Computed values

DFT (r2SCAN) gives a (100)-oriented Cd1 Cu2 S4 Si1 surface [I-42m] (film thickness 8.1 Å) a calculated minimum direct band gap of 0.450 eV. In experiments on bulk Cd1 Cu2 S4 Si1 (Pmn21), the optical gap is 2.52 eV (at an unstated temperature, by diffuse reflectance spectroscopy).
HSE06+D3(BJ) gives the Cr_{Si} defect in SiS2 (silicon(IV) sulfide) [P21/c] (1 in every 12 substituted) a calculated largest eigenvalue gap in the neighborhood of the Fermi level of 2.025 eV, a calculated occupied-unoccupied gap of 2.025 eV, a total magnetic moment per cell of 2 μ_B and a maximum local spin moment of 2.219 μ_B.
SCAN predicts that the neutral Ga_{i} defect in ordered Ga0.5Al0.5As [P1] (24-site supercell, all Δμ = 0 relative to the elemental phases) (remark: doubtful: it includes the strain energy of another functional's geometry) has a defect formation enthalpy ΔH_f of 3.07 eV.
r2SCAN+D3(BJ)-ATM predicts that the F_{O} defect in rhombohedral LaCuO3 (1 in every 24 substituted) has a near-Fermi-level density of states (DOS, window half-width ≈ 0.4 eV) of 0.249 states/eV per atom.
hybrid DFT (HSE06) gives a (101)-oriented Cu5 Hf1 Sc4 surface [P4/mmm] (film thickness 9.4 Å) a calculated energy band gap of 0.00 eV.
DFT-PBEsol gives the Fe_{Mg} defect in wurtz-stannite MgCu2SiS4 (1 in every 4 substituted) a calculated occupied-unoccupied gap of 0.274 eV.
r2SCAN+rVV10 predicts that the (100) surface of Ni5Al3 [Pbam] (12.4 Å film) has a surface energy γ of 2.66 J m-2.
DFT (r2SCAN) predicts that the Cr_{W} defect in F6 W1 Zn1 [R-3] (1 in every 4 substituted) has a lattice parameter along the a axis of 5.066 Å, a cell length c of 13.95 Å, a mean distance between the dopant and its 6 nearest neighbours of 1.930 Å and a ΔV_atom/V_atom of 0.252 %.
DFT (r2SCAN) gives Sc4PAsSb2 [Imma] a D_calc of 4.873 g/cm^3, a mean distance to the closest neighbouring atom of 2.770 Å, a lattice parameter along the a axis of 7.944 Å, a length of lattice vector b of 11.30 Å, a cell length c of 8.038 Å and an average distance d_avg from Sb to the 6 nearest atoms of 2.882 Å.
mBEEF gives the Cs_{Rb} defect (next to 3 Bi and 6 K) in Bi1 K4 Rb2 Sb1 [P-6m2] (1 in every 6 substituted) a calculated largest eigenvalue gap in the neighborhood of the Fermi level of 0.437 eV and a calculated occupied-unoccupied gap of 0.437 eV.
DFT (LDA) gives a (110)-oriented Cl2 I4 Rb2 Tc1 surface [C2/m] (film thickness 12.2 Å) an electron work function of 5.17 eV.
HSE03 gives a (11-20)-oriented C1 Mo2 Ta1 surface [P63/mmc] (film thickness 4.5 Å) a calculated energy band gap of 0.00 eV.
DFT-PBEsol predicts that the (11-20) facet of NiTe (nickel monotelluride) [R3m] (film thickness 20.7 Å) has a near-Fermi-level density of states (DOS, window half-width ≈ 0.2 eV) of 0.565 states/eV per atom.
DFT (r2SCAN) gives a (101)-oriented Co1 Pt1 surface [P4/nmm] (film thickness 10.0 Å) an electron work function of 4.89 eV.
r2SCAN+SOC predicts that a (110)-oriented Bi1 Mg2 Pd1 surface [P4/mmm] (film thickness 9.3 Å) (remark: doubtful) has a near-Fermi-level density of states (DOS, window half-width ≈ 0.2 eV) of 0.403 states/eV per atom.
rVV10 predicts that Pt2 Ta1 V1 [C2/m] has a calculated energy band gap of 0.00 eV.
r2SCAN+SOC predicts that a (110)-oriented Cs2 F6 Hg1 surface [Fm-3m] (film thickness 9.6 Å) has an electron work function of 7.40 eV.
r2SCAN+D3(BJ) predicts that a nanosheet of Pt1 S2 Se2 Ta1 [Cm] (3-layer slab) has an energy of cleavage of 0.47 J m-2.
DFT (LDA) gives the (110) surface of MnAgZn [P4/nmm] (5.9 Å film) an electron work function of 4.79 eV.
hybrid DFT (HSE06) gives a (010)-oriented Au2 Se4 Si1 Sr1 surface [I222] (film thickness 11.6 Å) a surface energy γ of 0.35 J m-2.
DFT-PBEsol gives Hf substituting for Mo (site 2 of 3) in Nb9Mo7 [Pm-3m] (1 in 14) a substitutional energy of 0.59 eV.
DFT (LDA) gives In2S3 (diindium trisulfide) [Pbam] a calculated energy band gap of 1.00 eV. Experimentally, In2S3 (β, I41/amd) has a band gap of 2.0 eV (direct).
DFT-PBEsol predicts that InGa3N2Sb2 [C2] has an E_f of -0.03 eV/atom.
DFT (r2SCAN) gives the Al_{B} defect (site 1 of 3) in B4 Mo1 Nb1 W2 [Amm2] (1 in every 12 substituted) a substitutional energy of 2.92 eV.
PET-OMat-S (machine-learned potential) predicts that the Au_{Sn} defect in Sn1 Ti2 [P63/mmc] (1 in every 12 substituted) has a substitutional energy of 0.14 eV.
DFT (r2SCAN) gives Zr6RuTe2 [P-62m] an E_f of -0.67 eV/atom.
DFT (LDA) gives a (100)-oriented Se5 Te1 surface [C2] (film thickness 10.5 Å) an ionization potential of 5.86 eV.
mBEEF gives Fe4 Nb5 Si4 [I4/m] a near-Fermi-level density of states (DOS, window half-width ≈ 0.4 eV) of 0.635 states/eV per atom.
WC gives the Se_{O} defect in plattnerite (plumbic oxide) (1 in every 16 substituted) a calculated occupied-unoccupied gap of 0.142 eV.
PET-MAD-S 1.6+D3(BJ) (machine-learned potential) gives a nanosheet of In1 Sb1 Se3 [Cmc21] (1L nanosheet) an E_f of -0.42 eV/atom.
DFT (LDA) predicts that a (100)-oriented Ba1 Bi1 In3 surface [I4mm] (film thickness 7.3 Å) (remark: doubtful: the cells may differ in a second way, such as a distortion that only some of them made, so their differences needn't come from the stated change) has a near-Fermi-level density of states (DOS, window half-width ≈ 0.2 eV) of 0.517 states/eV per atom.
hybrid DFT (HSE06) gives a (100)-oriented Mo5 Nb1 Ta2 surface [I4/mmm] (film thickness 6.7 Å) (remark: doubtful: it includes the strain energy of another functional's geometry) a surface energy γ of 3.24 J m-2.